trigonal AlScN2 [#156], C at the N position (CN) (site 2 of 6), 1 out of 18; HSE06; theoretical widest band gap in the vicinity of the Fermi level: 2.203 eV; theoretical ε(lowest unoccupied) − ε(highest occupied): 0.000 eV; net μ_spin per cell: 1 μB; maximum spin magnetic moment on a single atom: 0.399 μB
orthorhombic MoWSe4 [#59]; r2SCANh; theoretical widest band gap in the vicinity of the Fermi level: 1.493 eV; theoretical ε(lowest unoccupied) − ε(highest occupied): 1.493 eV [measured: Mo0.5W0.5Se2 (monolayer, P63/mmc): optical gap = 1.57 eV (monolayer, 300 K, photoluminescence)]